DFT results

compound	symmetry	system	theory	volume [Å³/atom]	experimental value
trigonal TaWSSe3	P3m1, no. 156	-	optB88-vdW	21.3	-
tetragonal NiCu2Al3	P4/mmm, no. 123	-	PBEsol	12.5	-
rock-salt caesium fluoride	Fm-3m, no. 225	biaxially strained by +2% in the (001) plane	PBEsol	27.0	unstrained CsF (Fm-3m): volume = 27.11 Å³/atom (diffraction)
hexagonal Ta2NbN3	P-62m, no. 189	-	revPBE	11.7	-